DFT results

1. tetragonal Ga₂IrO₆ (P4₂/mnm): r2SCAN total magnetic moment per atom 0.00 Bohr magnetons per atom
2. rhombohedral Li₇Sc₈Cu₈BeGa₆Al (R3m): PBEsol volume per atom 14.6 Å3/atom
3. orthorhombic Ga₄Sb₂O₉ (Pbam): HSE06 calculated direct gap E_g^dir 4.12 eV
4. orthorhombic K₂TiTe₃ (Cmc2₁): r2SCANh total magnetic moment per atom 0.00 Bohr magnetons per atom
5. cubic CuAl₃O₆ (Ia-3): r2SCAN largest local moment 1.01 Bohr magnetons, magnetization 0.00 T, energy of the lowest non-ferromagnetic order relative to the ferromagnetic state -38 meV per magnetic atom
6. SrMn2PtTe6 (C2/m): r2SCAN E_f -0.72 eV per atom
7. trigonal NiAl₃Ge₃ (P-3m1): r2SCAN volume per atom 19.1 Å3/atom
8. trigonal Al₂TiTe₅ (P3m1): r2SCAN+rVV10 volume per atom 29.1 Å3/atom
9. tetragonal CuGaO (P4/nmm): r2SCAN E_f -0.91 eV per atom
10. rhombohedral Sr₄Tc₅O₁₅ (R-3m): r2SCAN ρ_calc 5.98 g/cm^3, energy relative to competing phases 27 meV per atom, cohesive energy 5.64 eV per atom, density of states at the Fermi level 0.35 per eV per atom
11. CoSi (P21/c), (011) surface, no spin: r2SCAN surface energy per unit area 2.07 J m-2
12. tetragonal Ca₂LaGaS₅ (P4/mmm): r2SCAN ρ_calc 3.57 g/cm^3, energy relative to competing phases 222 meV per atom, cohesive energy 4.67 eV per atom
13. CdGaTe2I (Cm): r2SCAN+rVV10 calculated electronic band gap 1.50 eV
14. cubic Hf₃Cr₂GaN (Fd-3m): r2SCAN E_f -0.69 eV per atom
15. Li6Tc3N6HF2 (P63/mcm), (0001) surface, another cut: r2SCAN (remark: perhaps lowered by a distortion) surface energy per unit area 0.11 J m-2
16. triclinic Au₂ScRuO₆ (P1): r2SCAN E_f -1.36 eV per atom
17. monoclinic Zn₃Fe₂Al₄Te₁₂ (Cm): HSE06 calculated electronic band gap 0.00 eV
18. hexagonal Mn₃Ir (P6₃/mmc), (0001) slab: r2SCAN surface energy per unit area 1.76 J m-2
19. orthorhombic Bi₂PdO₄ (Pbca): the learned potential PET-MAD, at its own relaxed structure and not DFT's volume after relaxation with a machine learning potential 15.07 Å3/atom, formation energy from a machine learning potential at its own optimized geometries -1.089 eV per atom, MLIP energy above competing phases (MLIP-relaxed structures) -1 meV per atom; vs observed: Bi2PdO4 (I4cm): volume 15.69 Å³/atom (diffraction)
20. Gd4PdO7 (C2/m): r2SCAN volume per atom 13.8 Å3/atom
21. orthorhombic Cu₂RuO₅ (Cmmm): r2SCAN volume per atom 11.8 Å3/atom
22. trigonal SrY₂SnTe₂ (P-3m1): r2SCAN ρ_calc 5.44 g/cm^3, energy relative to competing phases 24 meV per atom, cohesive energy 4.48 eV per atom, density of states at the Fermi level 0.09 per eV per atom
23. orthorhombic BeH(BH₄) (I2₁2₁2₁): r2SCAN total magnetic moment per atom 0.00 Bohr magnetons per atom
24. rhombohedral TaMn₂Fe₆ (R-3), (5-1-43) slab: r2SCAN electron work function 4.00 eV
25. tetragonal Be₃SiB₂ (I-42d): HSE06 calculated direct gap E_g^dir 0.48 eV
26. orthorhombic LuGa₃O₆ (Pbca): r2SCAN total magnetic moment per atom 0.00 Bohr magnetons per atom
27. cubic Cu₃Ti₂Os₂O₁₂ (Pn-3): r2SCAN+U calculated direct gap E_g^dir 1.08 eV
28. LiFeCo2 (P4/mmm): r2SCAN largest local moment 2.93 Bohr magnetons, magnetization 1.60 T, absolute DOS spin polarization at E_F 61 %, energy of the lowest non-ferromagnetic order relative to the ferromagnetic state 112 meV per magnetic atom
29. monoclinic Al₂VO₄ (P2₁/m): r2SCAN+U total magnetic moment per atom 0.00 Bohr magnetons per atom
30. orthorhombic HfRu₅Cu₂ (Pma2): r2SCAN E_f 0.01 eV per atom
31. rhombohedral FeO(OH) (R3m): r2SCAN+U G 41 GPa, elastic modulus 109 GPa
32. monoclinic K₂NaSbCl₆ (P2₁/c), (11-1) slab: r2SCAN surface energy per unit area 0.22 J m-2